Calculated properties

When Li1 Na1 S2 Zn1 [P3m1, #156] is calculated with AM05, the calculated minimum direct energy gap is 1.884 eV. In experiments on Li1 Na1 S2 Zn1 (alloy, P-3m1), the band gap is 3.41 eV (UV-Vis transmission). When silicon carbide (SiC) [Imm2, #44] (ε_biax = -1.5% in the (001) plane) is calculated with GFN1-xTB (tight binding), the calculated minimum direct energy gap is 2.028 eV. In the lab, unstrained SiC (cubic, F-43m) shows a smallest direct gap of 6.0 eV (300 K).